Crystal  Symmetry  Case  Method  Remark  Result  experimental value
FeNiP2Br2  Pm  at 9 GPa  DFT (r2SCAN)  -  DOS near EF (about ±0.2 eV) 0.522 states/eV per atom  -
Al₂Ge₂Ni₇  P6̄m2  -  DFT (PBE)  -  computed E_gap 0.00 eV  -
TaW2ReS8  P-6m2  -  DFT (PBE)  -  net magnetization 0.05 Bohr magnetons per atom  -
PbTe  P6₃/mmc  under biaxial strain of -4.5% in the (0001) plane  DFT-LDA  -  lowest zone-center optical phonon frequency (negative if imaginary) 33.14 cm⁻¹  -
BiGeS₄Sb  -  isolated sheet, +0.5% in-plane biaxial strain  r²SCAN+rVV10  -  computed E_gap 0.89 eV  -
In3GaP4  Pmmm  at 1.5 GPa  DFT (PBEsol)  -  a 3.765 angstrom; b 3.787 angstrom; c 10.90 angstrom; density 5.750 g cm⁻³; average nearest-neighbor distance ⟨dNN⟩ 2.688 angstrom; minimum distance from P to its nearest neighbors 2.577 angstrom  -
Ge₃Si₁₁  Imm2  ε_[100] = +1.5%, uniaxial  GFN1-xTB (tight binding)  -  electron band mass 0.38 m_0  -
trigonal BaSi₂  P3̄m1  -  MACE-MPA-0 (machine-learned potential)  -  atomic volume 25.7 A^3/atom  volume 25.20 Å³/atom (diffraction)
BiTe  Fm3̄m  under biaxial strain of +1.5% in the (110) plane  DFT (PBE)  -  DOS near EF (about ±0.2 eV) 0.842 states/eV per atom; strain-induced change in total energy 1.538 meV per atom; mean biaxial stress (tension positive) 0.604 GPa  -
HfIrSi₄Ti₂  Pm  -  DFT (r2SCAN)  -  atomic volume 15.0 A^3/atom  -
Cu₂InLaO₄  C2/m  under biaxial strain of +2% in the (001) plane  DFT (PBE)  -  strain-induced change in total energy 5.831 meV per atom; mean biaxial stress (tension positive) 2.843 GPa  -
zinc-blende AlN  -  -  GW (G₀W₀@PBE)  -  computed E_gap 4.62 eV  band gap 5.34 eV (zinc blende, indirect)
CSi₇  P4̄3m  under biaxial strain of -4.5% in the (001) plane  CHGNet 0.3.0 (machine-learned potential)  -  strain-induced change in total energy 16.50 meV per atom; mean biaxial stress (tension positive) -3.690 GPa  -
BiNa₃Se₃  P2₁3  under an applied pressure of 1 GPa  hybrid DFT (HSE06)  -  computed E_gap 2.48 eV  -
ordered Sc₀.₇₅In₀.₂₅N  C2/m  under biaxial strain of -0.5% in the (001) plane  DFT (PBE)  -  orientationally averaged effective hole mass (harmonic average) 0.597 m_0; strain-induced change in total energy 0.790 meV per atom; mean biaxial stress (tension positive) -1.950 GPa  -
Ge₂O₆Ti  C2  ε_[001] = -3%, uniaxial  PET-MAD-S 1.6 (machine-learned potential)  -  atomic volume 14.9 A^3/atom  -
O₆Si₂Ti  C222  -  PET-OMAD-S (machine-learned potential)  -  atomic volume 15.7 A^3/atom  -
As₂In₃P  Cmc2₁  -  GFN1-xTB (tight binding)  -  isotropic shear modulus μ (Hill approximation) 17.90 GPa; polycrystalline Young's modulus (Hill) 48.69 GPa; Poisson's ratio from the Hill-averaged bulk and shear moduli 0.360; Vickers hardness (empirical model) 2.703 GPa; polycrystalline P-wave velocity 3.931 km s⁻¹; aggregate shear-wave velocity VS 1.840 km s⁻¹  -
gaspéite (CNiO₃)  -  ε_[112̄0] = +2%, uniaxial  PET-OMat-S (machine-learned potential)  -  strain-induced change in total energy 2.683 meV per atom; σ (uniaxial, tension positive) 4.429 GPa  -
Ge₂Hf₂O₁₀Zr  R3m  -  DFT (PBEsol)  -  orientationally averaged effective hole mass (harmonic average) 1.548 m_0  -
AgAlCd₂Te₄  P1  -  MACE-MPA-0 (machine-learned potential)  -  atomic volume 34.5 A^3/atom  -
B₂N₃Sc  Cm  -  DFT-LDA  -  atomic volume 9.8 A^3/atom  -
Ta4NbCr3C4  Pm  on the lattice of Ta4NbMo3C4  DFT (r2SCAN)  -  average nearest-neighbor distance ⟨dNN⟩ 2.097 angstrom; average nearest-neighbor distance at the 3-coordinate Cr site 2.059 angstrom  -
C₂TaTi  P6̄m2  under an applied pressure of 3 GPa  DFT (PBE)  -  electronic DOS g(EF) 0.450 states/eV per atom; avg. Fermi velocity vF 5.168 10⁵ m/s  -
AsBi₃  Cm  -  rVV10  -  density 8.781 g cm⁻³; average nearest-neighbor distance ⟨dNN⟩ 2.933 angstrom; a 12.71 angstrom; b 4.440 angstrom; c 4.788 angstrom; conventional unit-cell parameter β 100.6 °  -
In5AlN6  P3m1  -  PET-OMAD-S (machine-learned potential)  -  C44 46.21 GPa; Poisson's ratio from the Hill-averaged bulk and shear moduli 0.333; Vickers hardness (empirical model) 8.006 GPa; polycrystalline P-wave velocity 5.718 km s⁻¹; aggregate shear-wave velocity VS 2.865 km s⁻¹; Debye temperature from elastic constants 390.8 K  -
elpasolite Cs2NaBiF6  Fm-3m  -  DFT (PBE)  -  computed Eg^dir 5.164 eV  -
BiI₃  -  isolated sheet  DFT-LDA  -  computed E_gap 2.46 eV  -
Ga₂InP₃  P3m1  under biaxial strain of -2.25% in the (0001) plane  DFT (PBEsol)  -  electron band mass 0.10 m_0  -
CsHfF3  Pm-3m  -  DFT-LDA  -  DOS near EF (about ±0.2 eV) 0.750 states/eV per atom  -
GaP  R3̄m  -  SevenNet-0 (machine-learned potential)  -  atomic volume 21.1 A^3/atom  GaP (F-43m): volume 20.24 Å³/atom (diffraction)
NbSi₄TaZr₂  Pmmm  -  PET-MAD-S 1.6 (machine-learned potential)  without LO-TO splitting  highest-frequency Γ mode without LO–TO splitting 368 cm⁻¹  -